La3MnBi5 [P63/mcm] | DFT-r2SCAN | formation energy: -0.83 eV per atom
Ba2CoS3 [Pnma] | DFT-r2SCAN | density: 4.50 g/cm³ | cohesive energy: 4.73 eV/atom
Ge5Ti [P2_1/m] | DFT-r2SCAN | formation energy: -0.16 eV per atom
NaO8Sb2Sc3 [P-3m1] | r²SCAN+rVV10 | formation energy: -2.60 eV per atom
Ca3Sb [Cmcm] | DFT-r2SCAN | largest atomic moment: 0.07 μB | magnetisation: 0.00 T | size of the spin polarisation at Fermi level: 0.00 % | lead of parallel spins over the best other order: -44 meV per magnetic atom
CoCsCuF6 [C2/c] | r²SCAN+U (remark: not an altermagnet) | spin polarisation of a current along its best direction: 0.00 % | largest altermagnetic splitting: 0.00 eV | mean altermagnetic splitting: 0.000 eV
Sn2TiW [P-3m1] | DFT-r2SCAN | volume: 24.1 Å³ per atom
Sc2SbTe5 [Pm] | r²SCAN+rVV10 | formation energy: -0.92 eV per atom
CuHfTaTe5 [C2/m], nonmagnetic calculation | r²SCAN+rVV10 | formation energy: -0.54 eV per atom
NaSrAuHgAs2 [Pmma] | DFT-PBEsol | bulk modulus: 47 GPa
Pt3P7 [Pca21] | r²SCAN+rVV10 | density: 8.20 g/cm³ | energy above competing phases: 21 meV/atom | cohesive energy: 5.02 eV/atom
Ca4NO4Sc [I4/mmm], (1 1 2) face | DFT-r2SCAN | surface energy: 0.93 J/m²
In2Se3 [P21/m], no spin | r²SCAN+rVV10 | volume: 28.0 Å³ per atom [measured: In2Se3 (R-3m): volume = 27.85 Å³/atom (diffraction)]
Y6TiF22 [P-1] | DFT-HSE06 | calculated band gap: 6.08 eV
CoGeY [P4/nmm], double counting: fixed, kelvin: 600 | r²SCAN+DMFT at 600 K with a fixed double counting, paramagnetic | paramagnet's gap by DMFT: 0.0 eV [measured: CoGeY (Pnma): band gap = 0 eV (a metal, no gap)]
Cr3ScTe6 [P-31c] | r²SCAN+rVV10 | shear modulus: 28 GPa | Young's modulus: 69 GPa
S3SnZr [Pnma] | DD-RSH-CAM with spin-orbit coupling | calculated band gap: 1.64 eV [measured: band gap = 1.16 eV (powder, optical measurement)]
Ag2WO4 [P1] | DFT-HSE06 | net magnetic moment: 0.00 μB per atom
BFeRe2 [P6_3/mmc] | DFT-r2SCAN | shear modulus: 133 GPa | Young's modulus: 345 GPa
AsMn2O5 [C2/c] | DFT-r2SCAN | spin polarisation of a current along its best direction: 0.00 % | largest altermagnetic splitting: 0.00 eV | mean altermagnetic splitting: 0.000 eV | lead of the best altermagnetic order over the best other: 0.0 meV per magnetic atom
Ti5Ge3 [P63/mcm] | DFT-r2SCAN | density: 5.92 g/cm³ | cohesive energy: 5.13 eV/atom | states at Fermi level: 0.551 per eV per atom
N2OTi2 [Iba2] | r²SCANh | net magnetic moment: 0.00 μB per atom
CoAgSnGe2 [P21] | DFT-r2SCAN | density: 7.13 g/cm³ | energy above competing phases: 97 meV/atom | cohesive energy: 3.67 eV/atom | states at Fermi level: 0.17 per eV per atom
C5Co2Ti5Zn [P4/mmm] | DFT-PBEsol | bulk modulus: 227 GPa
Fe10S21Zn6 [Cm] | DFT-r2SCAN | volume: 19.7 Å³ per atom
RbSrLuTeO6 [F-43m] | DFT-r2SCAN | net magnetic moment: 0.00 μB per atom
Co4PdS5 [P4_2/mmc] | DFT-r2SCAN | volume: 18.0 Å³ per atom
AuSbTe3 [P2_1/m] | r²SCAN+rVV10 | formation energy: -0.05 eV per atom
Rb2NiSe3 [P21/m] | DFT-r2SCAN | formation energy: -0.89 eV per atom
BiCs3Hg2Sn [P2_1/m] | DFT-r2SCAN | density: 5.74 g/cm³ | energy above competing phases: 66 meV/atom | cohesive energy: 1.57 eV/atom
Li3Te2 [P-1] | DFT-r2SCAN | density: 3.68 g/cm³ | energy above competing phases: 59 meV/atom | cohesive energy: 2.87 eV/atom
Ca3Ni4 [P-6m2] | DFT-r2SCAN | density: 4.19 g/cm³ | energy above competing phases: 83 meV/atom | cohesive energy: 3.59 eV/atom | states at Fermi level: 0.90 per eV per atom